First-principles data

| Compound | Space group | Case | Method | Volume [Å³ per atom] | expt. |
|---|---|---|---|---|---|
| Hf₂ZrNbO₈ | Pmm2 | +1.6% biaxial strain parallel to (001) | PBEsol | 11.1 | - |
| TaMn2 | P63/mmc | +0.8% biaxial strain in the (0001) plane | PBEsol | 12.8 | unstrained TaMn2 (P63/mmc): volume 13.26 Å³/atom (diffraction) |
| Sc₃InO₆ | R3 | -2.4% strain applied along the [0001] axis | MACE-MPA-0 (machine-learned potential) | 12.2 | - |
| Si₄GeCSn₂ | Cm | - | TPSS | 21.2 | - |
| Zn₃P₂ | Ia3̄ | +2% biaxial strain parallel to (001) | PET-MAD-S 1.6+D3(BJ) (machine-learned potential) | 18.2 | unstrained Zn3P2 (P42/nmc): volume 18.59 Å³/atom (diffraction) |
| Zn₄STe₂Se | Pmm2 | - | PBE+D3 | 24.6 | - |
| AgLaNb2O7 | I-4m2 | at 2.5 GPa | PBEsol | 14.1 | AgLaNb2O7 (I41/acd) at ambient pressure: volume 14.63 Å³/atom (diffraction) |
| rock-salt NaF | Fm-3m | at 6 GPa | MACE-MPA-0 (machine-learned potential) | 11.6 | NaF (Fm-3m) at ambient pressure: volume 12.49 Å³/atom (341 K, diffraction) |
| rutile NbO₂ | - | 9 GPa | PBEsol | 11.3 | NbO2 (I41/a) at ambient pressure: volume 11.69 Å³/atom (diffraction) |
| ZnSe | P4/nmm | - | PBEsol+D3(BJ)-ATM | 20.2 | ZnSe (F-43m): volume 22.76 Å³/atom (diffraction) |
| Mg₂SnGeN₄ | Pc | - | PET-MAD-S 1.6+D3(BJ) (machine-learned potential) | 12.7 | - |
| GeSn2C2 | R3m | - | rev-vdW-DF2 | 17.4 | - |
| Ba₃BPO₇ | P6₃mc | - | r2SCAN | 16.2 | - |
| Sn₅SbAs₆ | Cm | +1% biaxial strain parallel to (100) | PET-OMAD-S (machine-learned potential) | 24.8 | - |
| TaNb₃C₂N₂ | R3̄m | - | PBE | 11.0 | - |
| ordered W₀.₅Mo₀.₅ | Cmme | -2% biaxial strain parallel to (010) | PBE | 15.6 | - |